{"formula": "NaLiSe2", "sg": "P63/mmc", "xc": "SevenNet-l3i5 (machine-learned potential)", "enthalpy of formation [eV atom⁻¹]": -0.83}
{"formula": "KTlF4", "sg": "I4/mcm", "xc": "PBEsol+D3(BJ)", "remark": "doubtful: it includes the strain energy of another functional's geometry", "enthalpy of formation [eV atom⁻¹]": -2.19}
{"formula": "SrGd2Ta2O9", "sg": "Cmc21", "xc": "PBE+U", "enthalpy of formation [eV atom⁻¹]": -3.61}
{"formula": "orthorhombic AlGa2P2As", "sg": "Imm2", "xc": "LDA", "enthalpy of formation [eV atom⁻¹]": -0.43}
{"formula": "tetragonal BST50 (BaSrTi2O6)", "sg": "P4/mmm", "xc": "r2SCAN", "remark": "doubtful: it includes the strain energy of another functional's geometry", "enthalpy of formation [eV atom⁻¹]": -3.43}
{"formula": "monoclinic yttrium orthoaluminate (YAlO3)", "sg": "Cm", "measured": "YAlO3 (perovskite, Pnma): formation enthalpy = -1813.4 kJ/mol (298 K)", "xc": "MACE-MPA-0 (machine-learned potential)", "enthalpy of formation [eV atom⁻¹]": -3.24}
{"formula": "LiGaSSe", "sg": "I212121", "xc": "PBE", "enthalpy of formation [eV atom⁻¹]": -0.97}
{"formula": "orthorhombic Ba2CaAs2", "sg": "Cmc2_1", "xc": "revPBE", "remark": "doubtful: it includes the strain energy of another functional's geometry", "enthalpy of formation [eV atom⁻¹]": -1.24}
{"formula": "tetragonal Sr2RuSnO6", "sg": "P4/mmm", "xc": "PBE", "remark": "doubtful: it includes the strain energy of another functional's geometry", "enthalpy of formation [eV atom⁻¹]": -1.93}
{"formula": "tetragonal ZrSi5N8", "sg": "I-4", "xc": "RPBE", "remark": "doubtful: it includes the strain energy of another functional's geometry", "enthalpy of formation [eV atom⁻¹]": -0.87}
{"formula": "LiGdPt6O8", "sg": "Pm-3", "xc": "PBE+U", "enthalpy of formation [eV atom⁻¹]": -1.33}
{"formula": "orthorhombic Ga3AlN3Sb", "sg": "Pmm2", "xc": "PBEsol", "enthalpy of formation [eV atom⁻¹]": -0.48}
{"formula": "orthorhombic GdFe4Ge2", "sg": "Pnnm", "xc": "PBE+U", "enthalpy of formation [eV atom⁻¹]": -0.30}
{"formula": "PtReSe2Te2", "sg": "Pm", "xc": "LAK", "remark": "doubtful: it includes the strain energy of another functional's geometry", "enthalpy of formation [eV atom⁻¹]": -0.06}
{"formula": "hexagonal TaWSe4", "sg": "P-6m2", "xc": "PBE", "remark": "doubtful: it includes the strain energy of another functional's geometry", "enthalpy of formation [eV atom⁻¹]": -0.65}
{"formula": "trigonal In3Al3N4Sb2", "sg": "P3m1", "xc": "LDA", "enthalpy of formation [eV atom⁻¹]": -0.25}
{"formula": "Bi2ScAlO6", "sg": "P4/mmm", "xc": "MACE-MPA-0 (machine-learned potential)", "enthalpy of formation [eV atom⁻¹]": -2.16}
{"formula": "tetragonal Nb2Se5", "sg": "I4/mmm", "xc": "PBEsol", "enthalpy of formation [eV atom⁻¹]": -0.24}
{"formula": "cubic CuBaF3", "sg": "Pm-3m", "xc": "PBE", "enthalpy of formation [eV atom⁻¹]": -2.52}
{"formula": "orthorhombic CsCNO", "sg": "Pnma", "xc": "MACE-MPA-0 (machine-learned potential)", "enthalpy of formation [eV atom⁻¹]": -1.12}
{"formula": "L12 PdAu3", "measured": "PdAu3 (alloy, Fm-3m): formation enthalpy = -32 kJ/mol (298 K, direct reaction calorimetry)", "xc": "MACE-MPA-0 (machine-learned potential)", "enthalpy of formation [eV atom⁻¹]": -0.08}
{"formula": "tetragonal TaGeSi", "sg": "I4mm", "xc": "PET-OMat-S (machine-learned potential)", "enthalpy of formation [eV atom⁻¹]": -0.26}
{"formula": "hexagonal AlVN2H", "sg": "P-6m2", "xc": "PET-OMat-S (machine-learned potential)", "enthalpy of formation [eV atom⁻¹]": -0.43}
{"formula": "rhombohedral LuScPCl", "sg": "R3m", "xc": "PBE", "remark": "doubtful: it includes the strain energy of another functional's geometry", "enthalpy of formation [eV atom⁻¹]": -1.46}
{"formula": "AuIn3", "sg": "C2/m", "xc": "PET-OMat-S (machine-learned potential)", "remark": "doubtful", "enthalpy of formation [eV atom⁻¹]": -0.11}
{"formula": "rhombohedral InGaAl2O6", "sg": "R3", "xc": "r2SCAN", "enthalpy of formation [eV atom⁻¹]": -2.58}
{"formula": "Ga2PAs", "sg": "R3m", "xc": "PET-OMat-S (machine-learned potential)", "enthalpy of formation [eV atom⁻¹]": -0.37}
{"formula": "wurtzite beryllium telluride", "xc": "SevenNet-0 (machine-learned potential)", "enthalpy of formation [eV atom⁻¹]": -0.39}
{"formula": "trigonal MnPt2Co9", "sg": "P-3m1", "xc": "r2SCAN", "remark": "doubtful: it includes the strain energy of another functional's geometry", "enthalpy of formation [eV atom⁻¹]": -0.04}
{"formula": "trigonal Sn2SiGe3", "sg": "P3m1", "xc": "PBEsol", "enthalpy of formation [eV atom⁻¹]": 0.07}
{"formula": "TeMoO6", "sg": "P4mm", "xc": "PBE", "enthalpy of formation [eV atom⁻¹]": -1.27}
{"formula": "TaWCSi", "sg": "C2/m", "xc": "MACE-MPA-0 (machine-learned potential)", "enthalpy of formation [eV atom⁻¹]": -0.19}